{"formula": "Rb₂BaTa₂O₇", "sg": "I4/mmm, no. 139", "xc": "r²SCAN", "volume per atom [Å³ per atom]": 15.4}
{"formula": "TiMoB", "sg": "Cmcm, no. 63", "xc": "r²SCAN", "volume per atom [Å³ per atom]": 12.2}
{"formula": "trilithium vanadate (Li₃VO₄)", "sg": "Pmn2₁, no. 31", "xc": "r²SCAN", "volume per atom [Å³ per atom]": 10.5, "measured": "volume = 10.65 Å³/atom (diffraction)"}
{"formula": "Li₄Ru", "sg": "I4/mmm, no. 139", "xc": "r²SCAN", "volume per atom [Å³ per atom]": 14.1}
{"formula": "Ti₂RhB₂", "sg": "Cmmm, no. 65", "xc": "r²SCAN", "volume per atom [Å³ per atom]": 11.0}
{"formula": "SrCaCdBiAs", "sg": "Cmc2₁, no. 36", "xc": "HSE", "volume per atom [Å³ per atom]": 30.7}
{"formula": "NaLa₅Ti₅O₁₈", "sg": "R3, no. 146", "xc": "r²SCAN", "volume per atom [Å³ per atom]": 12.1}
{"formula": "HgW₂S₄", "sg": "P6̄m2, no. 187", "xc": "r2SCAN+rVV10", "volume per atom [Å³ per atom]": 22.7}
{"formula": "LiMgTl₂", "sg": "Fm3̄m, no. 225", "xc": "GGA-PBEsol", "volume per atom [Å³ per atom]": 22.2}
{"formula": "Th₂PdC₂", "sg": "I4/mmm, no. 139", "xc": "r²SCAN", "volume per atom [Å³ per atom]": 18.4}
{"formula": "tin(II) tungstate (SnWO₄)", "sg": "I4₁/a, no. 88", "xc": "r²SCAN", "volume per atom [Å³ per atom]": 14.4, "measured": "SnWO4 (Pnna): volume = 13.65 Å³/atom (diffraction)"}
{"formula": "CaRhBi", "sg": "F4̄3m, no. 216", "xc": "r²SCAN", "volume per atom [Å³ per atom]": 24.6}
{"formula": "Ni2ZnGe", "sg": "Fm-3m", "xc": "r²SCAN", "volume per atom [Å³ per atom]": 11.8}
{"formula": "K2SO4", "sg": "Fddd", "xc": "r²SCAN", "volume per atom [Å³ per atom]": 16.8, "measured": "K2SO4 (Pnma): volume = 15.50 Å³/atom (diffraction)"}
{"formula": "La₂H₅", "sg": "R3̄m, no. 166", "xc": "r2SCAN+rVV10", "volume per atom [Å³ per atom]": 12.6}
{"formula": "dimolybdenum boride (Mo₂B)", "sg": "I4/m, no. 87", "xc": "r²SCAN", "volume per atom [Å³ per atom]": 12.2, "measured": "Mo2B (I4/mcm): volume = 12.15 Å³/atom (diffraction)"}